| formula | space group | system | method | remark | result | experiment |
|---|---|---|---|---|---|---|
| LaAl2Ge2 | P-3m1 | In substituting for Ge, 1 in 12 | optB86b-vdW | - | density of states within about 0.4 eV of the Fermi level 0.361 states/eV per atom | - |
| RhLaGe3 | I4mm | - | LDA | - | density of states within about 0.2 eV of the Fermi level 0.325 states/eV per atom | - |
| In2PSb | P3m1 | neutral indium-site vacancy (V_In) (next to 1 P and 3 Sb), 36-atom cell, from the pure elements | PBEsol | - | defect formation energy 1.59 eV | - |
| Sc3Y2N5 | I4/mmm | - | PET-OMat-S (machine-learned potential) | - | volume 12.9 Å³ per atom | - |
| GeCrTe3 | R-3 | - | LDA | doubtful | hole mass (harmonic mean over directions) 0.338 m_e | - |
| Janus PtSSe | P3m1 | two-dimensional (2D) nanosheet, 1 layer | PBE | - | calculated band gap 1.53 eV | - |
| TiInAs2 | P3m1 | (11-20)-oriented surface, 4.2 Å film | PET-OMat-S (machine-learned potential) | - | surface energy 0.36 J/m² | - |
| RuScCaSrO6 | R3 | - | HSE03 | - | calculated band gap 1.79 eV | - |
| PtRhO4 | Cmmm | - | PBEsol | - | lattice constant a 6.343 Å; lattice constant b 6.386 Å; lattice constant c 3.128 Å | - |
| orthorhombic SnSe | Pnma | two-dimensional (2D) nanosheet, 1 layer | rev-vdW-DF2 | - | ionization potential 4.50 eV | SnSe (orthorhombic (GeS-type, Pnma)): ionisation energy 4.92 eV ((100) face, XPS secondary cut-off) |
| RuIr | P-6m2 | Fe substituting for Ru, 5.56% Fe | PBEsol | - | lattice constant a 2.705 Å; lattice constant c 4.310 Å; mean distance from the doped site to its 12 nearest neighbours 2.676 Å; change in volume per atom -0.368 % | - |
| Al2GaInO6 | Cm | - | PBE | doubtful: it includes the strain energy of another functional's geometry | energy of mixing from GaAlO3 and InAlO3 in the P1 structure -25.98 meV/atom | - |
| NbYBe2Si2 | P-3m1 | neutral beryllium-on-silicon antisite defect (Be_Si), under +2% of biaxial strain in the (0001) plane (on the ordered crystal's own axes), 24-atom cell, from the pure elements | r2SCAN | doubtful: it includes the strain energy of another functional's geometry | defect formation energy 1.09 eV | - |
| orthorhombic tridymite (SiO2) | C2221 | (110) surface, 4.4 Å film | PBE | - | ionization potential 8.34 eV | SiO2 (amorphous): ionisation energy 9.4 eV |
| Co3Au | Pm-3m | (111) surface, 8.4 Å film | PBE | - | net moment 1.35 μB per atom | - |
| TiC | P63/mmc | neutral carbon-site vacancy (V_C), 32-atom cell, C-rich | PET-OMat-S (machine-learned potential) | - | defect formation energy 1.60 eV | - |
| Zn2MgO3 | Cmc21 | (1 0 0)-oriented surface, 9.7 Å film | WC | - | calculated smallest direct gap 2.036 eV | Zn2MgO3 (alloy, P63mc): band gap 3.99 eV (film, optical transmission) |
| Ga3AlN4 | P-43m | neutral Al vacancy, 32-atom cell, from the pure elements | SevenNet-l3i5 (machine-learned potential) | - | defect formation energy 9.06 eV | - |
| B2 FeCo | - | (1 1 0)-oriented surface, 9.9 Å film | PBEsol | - | mean distance to the nearest neighbour 2.397 Å; distance between the film's outermost nuclei 8.017 Å; shortest distance between two atoms 2.340 Å | - |
| 2H-MoTe2 | P63/mmc | neutral O interstitial, 24-atom cell, Te-rich | rev-vdW-DF2 | - | defect formation energy -1.03 eV | - |
| Si2GeN4 | P21/m | - | PBE | doubtful | energy of formation -0.66 eV per atom | - |
| Mo3TaS8 | Pmm2 | - | GFN1-xTB (tight binding) | - | density of states within about 0.4 eV of the Fermi level 0.296 states/eV per atom | - |
| MgGeN2 | R3m | (11-20)-oriented surface, 6.4 Å film | r2SCAN+D3(BJ) | - | calculated smallest direct gap 1.339 eV | MgGeN2 (Pna21): band gap 4.28 eV (film, optical transmittance) |
| HfSSe | P21/m | two-dimensional (2D) nanosheet, 3 layers | HSE06@PBE | - | ionization potential 6.30 eV | - |
| Rb2TeSe4 | C2/m | - | HSE06@PBE | - | calculated band gap 1.46 eV | - |
| GeSiC2 | R3m | - | PBEsol | - | calculated band gap 1.33 eV | - |
| Si3Ge | P-4m2 | - | PET-OMAD-S (machine-learned potential) | - | elastic Debye temperature 470.8 K | - |
| W3NbTe8 | Pm | vanadium on the niobium site, 1 in 4 | PBE+D3(BJ) | - | density of states within about 0.4 eV of the Fermi level 0.314 states/eV per atom | - |
| VHfTe4 | P2/m | two-dimensional (2D) nanosheet, 1 layer | vdW-DF-cx | doubtful: it includes the strain energy of another functional's geometry | energy of formation -0.43 eV per atom | - |
| TaWO4 | P-421m | - | PBEsol | - | density of states within about 0.4 eV of the Fermi level 0.376 states/eV per atom | - |
| ScYSi2O7 | C2 | - | PBE | - | lattice constant a 6.750 Å; lattice constant b 8.776 Å; lattice constant c 4.735 Å | - |
| delta-GaSe | P63mc | two-dimensional (2D) nanosheet, 3 layers | MACE-MPA-0+D3(BJ) (machine-learned potential) | - | cleavage energy 0.34 J/m² | - |